Calculated properties

According to G0W0 with the Bethe-Salpeter equation (from r²SCAN), Ba4S3Cl2 [R-3m, rhombohedral] (remark: estimated for the indirect exciton, with the direct one at 4.01 eV) has a theoretical optical gap by G0W0 and the Bethe-Salpeter equation of 3.87 eV.
Experiment gives ZrNCl (R-3m) a band gap of 3.0 eV. At the G0W0 with the Bethe-Salpeter equation (from r²SCAN) level, FeOCl-type ZrNCl shows a theoretical optical gap by G0W0 and the Bethe-Salpeter equation of 2.80 eV, an energy of the lowest direct exciton by G0W0 and the Bethe-Salpeter equation of 2.80 eV and a theoretical binding energy of the exciton that the optical gap counts of 0.35 eV.
In the lab, CsSnCl3 (Pm-3m) shows a band gap of 2.83 eV (cubic perovskite, powder, 300 K, UV-visible diffuse reflectance). At the G0W0 with the Wannier-Mott model (from r²SCAN) level, cubic perovskite CsSnCl3 (remark: with the binding by the Wannier-Mott model) shows a theoretical optical gap by G0W0 and the Bethe-Salpeter equation of 1.84 eV.
According to G0W0 with the Bethe-Salpeter equation (from r²SCAN), Cs2Zn3Nb2S9 [P1, triclinic] has a theoretical optical gap by G0W0 and the Bethe-Salpeter equation of 2.67 eV, an energy of the lowest direct exciton by G0W0 and the Bethe-Salpeter equation of 2.67 eV and a theoretical binding energy of the exciton that the optical gap counts of 0.82 eV.
According to G0W0 with the Bethe-Salpeter equation (from r²SCAN), ordered LiBa0.5Sr0.5H3 [Fm-3m, cubic] has a theoretical optical gap by G0W0 and the Bethe-Salpeter equation of 3.94 eV, an energy of the lowest direct exciton by G0W0 and the Bethe-Salpeter equation of 3.94 eV and a theoretical binding energy of the exciton that the optical gap counts of 0.18 eV.
According to G0W0 with the Bethe-Salpeter equation (from r²SCAN), Sr3SiO5 [P4/ncc, tetragonal] has a theoretical optical gap by G0W0 and the Bethe-Salpeter equation of 6.02 eV, an energy of the lowest direct exciton by G0W0 and the Bethe-Salpeter equation of 6.04 eV and a theoretical binding energy of the exciton that the optical gap counts of 0.48 eV.
At the G0W0 with the Bethe-Salpeter equation (from r²SCAN) level, BaHgO2 [R-3m, rhombohedral] shows a theoretical optical gap by G0W0 and the Bethe-Salpeter equation of 3.65 eV, an energy of the lowest direct exciton by G0W0 and the Bethe-Salpeter equation of 3.72 eV and a theoretical binding energy of the exciton that the optical gap counts of 0.96 eV.
According to G0W0 with the Bethe-Salpeter equation (from r²SCAN), LiPO3 [Pbcn, orthorhombic] has a theoretical optical gap by G0W0 and the Bethe-Salpeter equation of 8.87 eV, an energy of the lowest direct exciton by G0W0 and the Bethe-Salpeter equation of 8.87 eV and a theoretical binding energy of the exciton that the optical gap counts of 1.09 eV.